Simulation summary

[r2SCAN+rVV10] ZnAl2SnAs4 [I-42m], (110) surface: surface formation energy = 0.89 J m⁻²
[r2SCAN] triclinic SrLa3Hf2Ru2O12 [P1, No. 1] (remark: without spin-orbit coupling): calculated energy band gap = 0.06 eV
[HSE06] tetragonal ordered Sr0.5Ca1.5NF [P-4m2, No. 115]: formation energy per atom = -1.99 eV/atom
[r2SCAN] alpha-BaTi(PO4)2: cell volume per atom = 13.9 Å3/atom
[HSE06] orthorhombic Cs4NiPtAs4 [Pnnm, No. 58]: calculated energy band gap = 1.50 eV
[r2SCAN] triclinic Ba3PbBi4O12 [P1, No. 1]: elastic shear modulus = 47 GPa, Young's modulus E = 122 GPa
[r2SCAN] Mg3ZnIn8S16 [P2/m]: elastic shear modulus = 29 GPa, Young's modulus E = 76 GPa
[r2SCAN+rVV10] Hf5Pt2Cu3In3Sn2 [R3m], neutral Cu vacancy, Cu-rich: formation energy = 1.92 eV
[r2SCAN] orthorhombic Mg2TeO5 [Cmcm, No. 63], (001) face: surface formation energy = 0.86 J m⁻²
[r2SCAN+D4] rhombohedral Ti2(OH)2C [R-3m, No. 166]: volumetric mass density = 3.96 g/cm^3, energy relative to competing phases = 259 meV atom⁻¹, electronic density of states at the Fermi level N(EF) = 0.28 per eV per atom
[r2SCAN] Th2CSb [R-3m]: K0 = 110 GPa
[an optimally tuned hybrid (PBE-based)] orthorhombic In2SiO4F2 [Pnma, No. 62]: optimally tuned short-range exact-exchange fraction = 30.4 %, Wannier function spread (tuning orbital) = 0.90 Å²
[r2SCAN] tetragonal LaIr2Ga2 [P4/nmm, No. 129], (100) face: vacuum work function = 3.89 eV
[r2SCAN] orthorhombic Sc2Ti3Ge4 [Pnma, No. 62]: mean energy for a set of vacant lattice sites = 2.07 eV
[HSE06] InGaAs2 [Pna21]: calculated minimum direct band gap = 0.90 eV, calculated electronic band gap Eg with SOC included = 0.77 eV; vs observed: Ga0.5In0.5As (alloy, F-43m): band gap 0.81 eV, band gap 0.72 eV (polycrystal, 300 K, direct, n = 5e16 to 2.5e18 cm-3, photoconductivity)
[r2SCAN] tetragonal ordered SrSn0.5Ge0.5O3 [I4/m, No. 87]: magnetic moment per atom = 0.00 μ_B/atom
[r2SCAN] trigonal LuCuTeSe [P3m1, No. 156]: cell volume per atom = 25.1 Å3/atom
[r2SCAN] orthorhombic TiTa3Ni12 [Fmm2, No. 42]: majority-minus-minority spin polarisation of the current = 0.00 %, smallest principal plasma frequency = 2.70 eV, largest principal value of the plasma frequency tensor = 3.76 eV, ρ × λ = 13.6 10⁻¹⁶ Ω m², best-axis ρλ product = 10.7 10⁻¹⁶ Ω m², resistivity scaling figure of merit ρ0 × λ (worst axis) = 23.7 10⁻¹⁶ Ω m²
[r2SCAN] trigonal Cs6CaV2O8Te [P-3m1, No. 164]: K0 = 24 GPa
[r2SCAN] monoclinic Ba2Ca2MgSi2N6 [C2/c, No. 15]: calculated minimum direct band gap = 2.82 eV
[a hybrid's calculation of manganese's light (HSE06 ΔSCF on r2SCAN+U's structure, scaled to measurement)] MgAlBO4 [Pnma]: emission energy Eem of Mn²⁺ = 1.8 eV
[RPBE] orthorhombic Zr6Zn7Al13 [Cmmm, No. 65], (010) face: adsorption energy of atomic chlorine at the GGA-RPBE level = -1.43 eV, E_ads of OH (RPBE) = -1.13 eV, relative adsorption energy Ead(Cl) − Ead(OH) at the RPBE level = -0.30 eV
[r2SCAN] orthorhombic Cs2Ba2HfNb2O10 [Fmm2, No. 42]: formation energy per atom = -3.08 eV/atom
[a learned potential, on a structure that the potential relaxed and DFT didn't] trigonal Ca10NdPd10F63 [P3, No. 143]: MLIP-relaxed volume (no DFT relaxation) = 14.03 Å3/atom, MLIP formation energy (MLIP-relaxed structure, no DFT relaxation) = -2.470 eV/atom, energy relative to competing phases from a machine-learning potential, on a geometry optimized with the potential but not with DFT = 20 meV atom⁻¹